Cd_Al in AlLiCs2Cl6 (space group Fm-3m) (1 in 4) was studied in DFT (PBEsol) (remark: doubtful: the moment doesn't fit the electron count, so bands are partly filled on this k-mesh), where its theoretical widest gap near the Fermi level equals 3.964 eV and its theoretical gap between filled and empty levels equals 0.000 eV.
Within GW (G0W0 from HSE06), delafossite AlAgO2 (space group R-3m) is found to have a theoretical widest gap near the Fermi level of 3.284 eV and a theoretical gap between filled and empty levels of 3.284 eV. Measurements on AlAgO2 (R-3m) find a band gap of 3.2 eV (3-layer polytype, powder, diffuse reflectance).
Within B3LYP, AlGa7N5P3 (space group Pm) is found to have a theoretical widest gap near the Fermi level of 0.526 eV and a theoretical gap between filled and empty levels of 0.526 eV.
AlGa3In2P6 (space group Pm) was studied in DFT (PBEsol), where its theoretical widest gap near the Fermi level equals 1.154 eV and its theoretical gap between filled and empty levels equals 1.154 eV.
Within HLE16, Sb_Al[0] (site 2 of 2) in Al4GaAs3Sb2 (space group I-4m2) (30-atom cell) is found to have a theoretical widest gap near the Fermi level of 0.558 eV and a theoretical gap between filled and empty levels of 0.324 eV.
RbSe (space group P31m) was studied in GW (G0W0 from r2SCAN), where its theoretical widest gap near the Fermi level equals 2.930 eV and its theoretical gap between filled and empty levels equals 2.930 eV.
Pb_Sn in SnHf2GeO8 (space group Cmm2) (1 in 4) was studied in GAM, where its theoretical widest gap near the Fermi level equals 1.732 eV and its theoretical gap between filled and empty levels equals 1.732 eV.
Within mBEEF, zircon VLuO4 is found to have a theoretical widest gap near the Fermi level of 3.405 eV and a theoretical gap between filled and empty levels of 3.405 eV. Measurements on it find a band gap of 3.76 eV (optical absorption).
Within rVV10, Va_Ba[0] in Pb2BaI6 (space group R-3m) (36-atom cell) is found to have a theoretical widest gap near the Fermi level of 1.772 eV and a theoretical gap between filled and empty levels of 0.000 eV.
Tl_In in InCs2Cl5 (space group I4mm) (1 in 4) was studied in DD-r2SCANH, where its theoretical widest gap near the Fermi level equals 5.803 eV and its theoretical gap between filled and empty levels equals 5.803 eV.
Within DD-RSH-CAM, Ir_Co in CoAsO4 (space group Pnc2) (1 in 4) is found to have a theoretical widest gap near the Fermi level of 2.641 eV and a theoretical gap between filled and empty levels of 2.641 eV.
Va_In[0] (next to 2 As and 2 P) in Ga3In3P4As2 (space group Pmm2) (24-atom cell) was studied in HSE06 hybrid DFT, where its theoretical widest gap near the Fermi level equals 0.438 eV and its theoretical gap between filled and empty levels equals 0.000 eV.